Simulation summary

hexagonal AgF in P63/mmc, hexagonal by r²SCAN+D3(BJ)-ATM → calculated largest energy gap near the Fermi level 0.242 eV, calculated HOMO-LUMO gap 0.242 eV [expt.: AgF (Fm-3m): band gap 2.8 eV]
ZrTiSi2O8 in Cm by GW (G0W0 from r²SCAN) → calculated largest energy gap near the Fermi level 5.510 eV, calculated HOMO-LUMO gap 5.510 eV
tetragonal ordered MgS0.5Te0.5 in I-42d, tetragonal, neutral v_Mg, 32-atom simulation cell by r²SCAN → calculated largest energy gap near the Fermi level 1.416 eV, calculated HOMO-LUMO gap 1.416 eV
monoclinic InGa5P4As2 in Pm, monoclinic by HSE06 → calculated largest energy gap near the Fermi level 1.703 eV, calculated HOMO-LUMO gap 1.703 eV
CaIrO3-type MgGeO3 by r²SCAN+rVV10 → calculated largest energy gap near the Fermi level 3.623 eV, calculated HOMO-LUMO gap 3.623 eV [expt.: MgGeO3 (Pbca): optical gap 5.68 eV (polycrystal, 295 K, diffuse reflectance)]
monoclinic SnS2 in C2/m, monoclinic, Bi_S, 1/24 substitution by HSE06+D3(BJ) → calculated largest energy gap near the Fermi level 1.502 eV, calculated HOMO-LUMO gap 1.502 eV, cell spin magnetic moment 1 μB, largest atomic spin magnetic moment 0.438 μB [expt.: undoped SnS2 (P-3m1): band gap 2.2 eV (298 K, direct)]
tetragonal InGa5Al2N8 in P-4m2, tetragonal, C_N (next to 1 Al and 3 Ga), 1/16 substitution by HSE06 (remark: doubtful: the cell isn't fully relaxed) → calculated largest energy gap near the Fermi level 2.357 eV, calculated HOMO-LUMO gap 0.000 eV
wurtzite BeO, Zn_Be, 1/36 substitution by HSE06 → calculated largest energy gap near the Fermi level 8.789 eV, calculated HOMO-LUMO gap 8.789 eV [expt.: undoped BeO (wurtzite, P63mc): band gap 10.6 eV]